DFT results

We ran DFT-PBEsol on GaMn$_2$Mo (space group Fm$\bar{3}$m) and found that its volume is 12 Å³/atom. We ran DFT-PBEsol on CZGSe (Cu$_2$ZnGeSe$_4$) (space group Fmm2) and found that its volume is 22 Å³/atom. In experiments on Cu2ZnGeSe4 (I-42m), the volume is 21.73 Å³/atom (diffraction). When Ag$_2$SSnTe$_3$Zn (space group Cm) (-2% biaxial strain in the (001) plane) is calculated with DFT (r2SCAN), the volume is 29 Å³/atom. When GaMgPd$_4$Zn$_2$ (space group Cmmm) is calculated with DFT-PBEsol (remark: doubtful: it relaxed to a cell whose proportions differ from the given one's by over 8%), the volume is 14 Å³/atom. When ordered Rb$_{0.5}$K$_{0.5}$ClF$_6$ (space group R$\bar{3}$) ((11$\bar{2}$0) in-plane biaxial strain of -1%) is calculated with PET-OMat-S (machine-learned potential), the volume is 16 Å³/atom. We ran WC on ScFe3B2 (space group P6/mmm) and found that its volume is 10 Å³/atom. When AgNa$_2$S$_6$Tl$_3$ (space group C2/m) (+1.5% biaxial strain in the (001) plane) is calculated with hybrid DFT (HSE06), the volume is 22 Å³/atom. We ran DFT (LDA) on B20 cobalt monosilicide (space group P2$_1$3) (+1% uniaxial strain along [111]) and found that its volume is 10 Å³/atom. We ran r2SCAN+rVV10 on Cu$_2$In$_2$Mg$_3$ (space group R$\bar{3}$m) and found that its volume is 19 Å³/atom. When CoScZn (space group Imma) (-1% biaxial strain in the (100) plane) is calculated with DFT-PBEsol, the volume is 14 Å³/atom. We ran hybrid DFT (HSE06) on Al$_3$NiPtRh (space group P4mm) (+2.4% uniaxial strain along [110]) and found that its volume is 13 Å³/atom. We ran rSCAN on CrNb$_2$Ru (space group Fm$\bar{3}$m) and found that its volume is 15 Å³/atom. When Al$_2$Pt$_2$Zn (space group P$\bar{3}$m1) (at 8 GPa) is calculated with hybrid DFT (HSE06), the volume is 15 Å³/atom. We ran DFT (r2SCAN) on Al$_2$MgO$_6$Si (space group R$\bar{3}$) and found that its volume is 9 Å³/atom. We ran r2SCAN+D3(BJ) on CdO$_6$Sn$_3$Zn$_2$ (space group Cmm2) and found that its volume is 17 Å³/atom. When Cs3RhF6 (space group C2/m) (+1% uniaxial strain along [010]) is calculated with DFT (r2SCAN), the volume is 21 Å³/atom. When C$_4$H$_5$N$_3$O$_2$ (space group P1) (at 2 GPa) is calculated with r2SCAN+D3(BJ), the volume is 8 Å³/atom. When C4H5N3O2 (P1) at ambient pressure is measured, the volume is 9.69 Å³/atom (105 K, diffraction). We ran DFT (r2SCAN) on TiCoRhSi (space group Cmmm) (at 10 GPa) and found that its volume is 12 Å³/atom. When zirconium (Zr) (space group Fm$\bar{3}$m) is calculated with PET-OMat-S (machine-learned potential), the volume is 23 Å³/atom. In the lab, Zr (Im-3m) shows a volume of 23.72 Å³/atom (diffraction). When In$_3$Tm (space group Pm$\bar{3}$m) is calculated with rMS-RPBEl, the volume is 25 Å³/atom. Experimentally, In3Tm (Pm-3m) has a volume of 23.53 Å³/atom (diffraction). When InSbSeTe2 (space group R-3m) (R-3m order with 0% unlike pairs) is calculated with rev-vdW-DF2, the volume is 30 Å³/atom. When HT-GePtTi (space group Pnma) is calculated with PET-OMat-S (machine-learned potential), the volume is 16 Å³/atom. We ran r2SCAN+rVV10 on PtS$_8$Sn$_2$Zr (space group P3m1) and found that its volume is 22 Å³/atom. We ran DFT-PBEsol on Cd$_2$HgMgTe$_4$ (space group R3m) and found that its volume is 34 Å³/atom.